DFT results

With GGA-PBEsol, we obtain for Td-tungsten telluride a cell volume per atom of 25.7 Å^3/atom.
With r2SCANh, we obtain for X2-yttrium monosilicate a cell volume per atom of 13.3 Å^3/atom. As measured, it has a volume of 13.32 Å³/atom (diffraction).
Calculations on Bi2CaMg2 (space group P-3m1) with HSE06 yield a cell volume per atom of 30.1 Å^3/atom. Experimentally, Bi2CaMg2 (P-3m1) has a volume of 29.57 Å³/atom (173 K, diffraction).
With BEEF-vdW, we obtain for spinel mercury chromium sulfide a cell volume per atom of 20.2 Å^3/atom.
Calculations on monoclinic CaO5Si2 with RPBE yield a cell volume per atom of 10.6 Å^3/atom. When CaO5Si2 (C2/c) is measured, the volume is 10.00 Å³/atom (diffraction).
Calculations on B2 CuSc with vdW-DF-cx yield a cell volume per atom of 16.6 Å^3/atom. Experimentally, it has a volume of 17.26 Å³/atom (diffraction).
With HSE06+D3, we obtain for bismuth telluride chloride (space group P6_3mc) a cell volume per atom of 31.2 Å^3/atom.
Calculations on LaAu (space group Pnma) with revPBE+D3 yield a cell volume per atom of 26.4 Å^3/atom.
With LAK, we obtain for Tl3VS4 (space group I-43m) a cell volume per atom of 29.6 Å^3/atom. In the lab, it shows a volume of 26.41 Å³/atom (diffraction).
With LDA, we obtain for mercurous sulphate (space group P2/c) a cell volume per atom of 15.8 Å^3/atom. Measurements on it find a volume of 16.59 Å³/atom (295 K, diffraction).
Calculations on Cr2AlC MAX phase (space group P63/mmc) with vdW-DF2 yield a cell volume per atom of 11.7 Å^3/atom.
Calculations on CoPt3 (space group Pm-3m) with revPBE yield a cell volume per atom of 14.9 Å^3/atom. Measurements on it find a volume of 14.06 Å³/atom (diffraction).
Calculations on inverse spinel magnesium ferrite (space group Imma) with r²SCAN yield a cell volume per atom of 10.4 Å^3/atom. As measured, MgFe2O4 (P4122) has a volume of 9.98 Å³/atom (diffraction).
With optB86b-vdW, we obtain for indium(III) arsenide a cell volume per atom of 28.8 Å^3/atom. Experimentally, it has a volume of 27.79 Å³/atom (diffraction).
With PBE0, we obtain for Ge2Na2Se6Zn (space group I4/mcm) a cell volume per atom of 27.0 Å^3/atom. Experiment gives Ge2Na2Se6Zn (I4/mcm) a volume of 25.62 Å³/atom (293 K, diffraction).
With HSE06, we obtain for BaEr2O5Zn (space group Pnma) a cell volume per atom of 13.5 Å^3/atom. In the lab, BaEr2O5Zn (Pnma) shows a volume of 13.61 Å³/atom (diffraction).
With optB88-vdW, we obtain for magnesium tetraboride (space group Pnma) a cell volume per atom of 8.9 Å^3/atom. Experiment gives MgB4 (Pnma) a volume of 9.04 Å³/atom (diffraction).
With r2SCANh, we obtain for Heusler MnNi2Sn a cell volume per atom of 13.7 Å^3/atom. Measurements on it find a volume of 13.85 Å³/atom (diffraction).
Calculations on cerium monosulfide (space group Fm-3m) with r2SCAN+D4 yield a cell volume per atom of 24.2 Å^3/atom. Experimentally, CeS (Fm-3m) has a volume of 24.11 Å³/atom (diffraction).
Calculations on HfRh3 (space group Pm-3m) with revPBE+D3 yield a cell volume per atom of 14.7 Å^3/atom. As measured, it has a volume of 14.96 Å³/atom (diffraction).
With vdW-DF2, we obtain for zinc-blende gallium(III) nitride a cell volume per atom of 12.5 Å^3/atom. Experiment gives GaN (P63mc) a volume of 11.52 Å³/atom (diffraction).
Calculations on K4Nb2S11 (space group Pca2_1) with HSE06 yield a cell volume per atom of 27.2 Å^3/atom. As measured, it has a volume of 25.87 Å³/atom (293 K, diffraction).
Calculations on lutetium nickel borocarbide (space group I4/mmm) with HSEsol yield a cell volume per atom of 10.2 Å^3/atom.
Calculations on thallium titanyl phosphate (space group Pna2_1) with HSE06+D3 (remark: D3 may have made this false) yield a cell volume per atom of 14.0 Å^3/atom. In experiments on it, the volume is 13.72 Å³/atom (293 K, diffraction).
With PBE+D3, we obtain for V2C (space group Pbcn) a cell volume per atom of 10.6 Å^3/atom. When it is measured, the volume is 10.99 Å³/atom (diffraction).
With optB88-vdW, we obtain for Na (space group Im-3m) a cell volume per atom of 36.0 Å^3/atom. In the lab, it shows a volume of 37.98 Å³/atom (78 K, diffraction).
Calculations on chromium germanium carbide MAX phase with LDA yield a cell volume per atom of 10.6 Å^3/atom.
With revTPSS, we obtain for CsO8Te3Y (space group R-3) a cell volume per atom of 17.4 Å^3/atom. As measured, CsO8Te3Y (R-3) has a volume of 17.48 Å³/atom (298 K, diffraction).
With vdW-DF3-opt2, we obtain for tetragonal cesium superoxide (space group I4/mmm) a cell volume per atom of 22.5 Å^3/atom. In the lab, it shows a volume of 24.55 Å³/atom (diffraction).
Calculations on CaAl4O7 (space group C2/c) with optB86b-vdW yield a cell volume per atom of 12.6 Å^3/atom. When CaAl4O7 (C2/c) is measured, the volume is 12.32 Å³/atom (diffraction).
With optB88-vdW, we obtain for KAl3(SO4)2(OH)6 (space group R-3m) a cell volume per atom of 9.4 Å^3/atom. Experiment gives it a volume of 9.32 Å³/atom (diffraction).
Calculations on CePt (space group Cmcm) with r2SCAN0 yield a cell volume per atom of 24.6 Å^3/atom. In experiments on it, the volume is 23.78 Å³/atom (diffraction).